1. β-AgAlO<sub>2</sub>, Li replacing Al, 1 out of 8: r2SCAN net spin moment of the cell 2 μB, largest spin moment on one atom 0.244 μB
2. tetragonal Ga<sub>2</sub>Te<sub>5</sub> (space group No. 87): r2SCAN calculated widest gap near the Fermi level 1.301 eV, calculated gap between filled and empty levels 1.301 eV [lab value: Ga2Te5 (I4/m): smallest direct gap 1.36 eV (film, optical absorption corrected for scattering)]
3. triclinic Zn<sub>4</sub>SiGe<sub>3</sub>O<sub>12</sub> (space group No. 2): evGW@r2SCAN calculated band gap 5.30 eV
4. NbFe2In (space group Fm-3m), neutral In-on-Fe antisite, 32-atom cell: PBEsol (remark: doubtful) density of states within about 0.4 eV of the Fermi level 0.589 states/eV per atom, spin polarisation near the Fermi level 9.15 %, net spin moment of the cell 1.299 μB, largest spin moment on one atom 1.155 μB
5. monoclinic ScInGaN<sub>3</sub> (space group No. 5), neutral missing In atom (site 1 of 2), 36-atom simulation cell, with respect to the elemental phases: PBEsol (remark: doubtful) defect formation energy 4.57 eV
6. trigonal CsZnInCl<sub>6</sub> (space group No. 149): LDA (remark: doubtful) hole mass (harmonic mean over directions) 2.965 m_e
7. monoclinic Sr<sub>3</sub>Mg<sub>2</sub>As<sub>4</sub> (space group No. 12): PBEsol energy of formation -0.98 eV per atom
8. cubic IrCu<sub>7</sub> (space group No. 225), Ni replacing Cu (next to 10 Cu and 2 Ir), 1 out of 28: r2SCAN density of states within about 0.4 eV of the Fermi level 0.518 states/eV per atom
9. HfPt<sub>2</sub>Au, thin film exposing the (110) face, thickness ≈ 12 Å, Ag substituted for the outermost Au: PBEsol work function 4.70 eV
10. YSc2Pd4Zn (space group R-3m), Lu substituting for Y, 1 in 4: rev-vdW-DF2 (remark: doubtful: it includes the strain energy of another functional's geometry) substitution energy -0.14 eV
11. orthorhombic KHS (space group No. 26), Se replacing S (site 2 of 2), 1 out of 8: PBEsol lattice constant a 8.487 Å, lattice constant b 4.621 Å, lattice constant c 9.350 Å, mean distance from the doped site to its nearest neighbour 1.487 Å, change in volume per atom 1.369 %
12. tetragonal YAgS<sub>2</sub> (space group No. 113): r2SCAN+SOC hole mass (harmonic mean over directions) 0.676 m_e
13. orthorhombic SrMgZn<sub>2</sub>F<sub>8</sub> (space group No. 65), (100) slab, 10.1 Å thick film: PBEsol surface energy 0.58 J/m²
14. monoclinic Na<sub>2</sub>PdO<sub>3</sub> (space group No. 12), neutral missing Pd atom, 36 atoms per supercell: HSE06 calculated widest gap near the Fermi level 1.169 eV, calculated gap between filled and empty levels 0.411 eV, net spin moment of the cell 4 μB, largest spin moment on one atom 0.738 μB
15. monoclinic Sc<sub>2</sub>In<sub>3</sub>GaN<sub>6</sub> (space group No. 6), neutral missing Sc atom (site 1 of 2), 24 atoms per supercell: B3LYP (remark: doubtful: the moment doesn't fit the electron count, so bands are partly filled on this k-mesh) calculated gap between filled and empty levels 0.000 eV, net spin moment of the cell 1.25 μB, largest spin moment on one atom 0.436 μB
16. melilite-type Sr<sub>2</sub>CuSi<sub>2</sub>O<sub>7</sub>, K replacing Sr, 1 out of 8: r2SCAN+D3(BJ) net spin moment of the cell 5 μB, largest spin moment on one atom 0.813 μB
17. rhombohedral VFeF<sub>6</sub> (space group No. 148), Ni replacing Fe, 1 out of 4: r2SCAN+rVV10 net spin moment of the cell 10 μB, largest spin moment on one atom 4.091 μB
18. Ba3Sc4O9 (space group R-3m): HSE06 calculated widest gap near the Fermi level 4.966 eV, calculated gap between filled and empty levels 4.966 eV
19. monoclinic Co<sub>3</sub>Pd<sub>3</sub>HfGe<sub>4</sub> (space group No. 6): r2SCAN density 10.15 g/cm³, mean distance to the nearest neighbour 2.391 Å, lattice constant a 7.049 Å, lattice constant b 3.640 Å, lattice constant c 7.071 Å, β of the conventional cell 119.5 °
20. ordered Sb<sub>2</sub>S<sub>0.5</sub>Te<sub>2.5</sub>, P replacing Te (site 3 of 3) in a sheet, 1 out of 10: HISS calculated widest gap near the Fermi level 0.669 eV, calculated gap between filled and empty levels 0.000 eV
21. cubic CoCu<sub>2</sub> (space group No. 225), (111) slab, 15.6 Å thick film: PBEsol density of states within about 0.2 eV of the Fermi level 1.659 states/eV per atom, spin polarisation near the Fermi level -79.03 %, largest spin moment on one atom 1.574 μB
22. Nb2VMo (space group Fm-3m), (110) surface, 6.7 Å film: r2SCAN work function 4.69 eV
23. monoclinic BaCuSbSe<sub>3</sub> (space group No. 11), (010) slab, 8.2 Å thick film: r2SCAN ionization potential 4.22 eV
24. tetragonal CaPd<sub>12</sub>Sn<sub>3</sub> (space group No. 123), Ga replacing Sn (site 2 of 2), 1 out of 6: LDA (remark: doubtful: it includes the strain energy of another functional's geometry) substitution energy 0.39 eV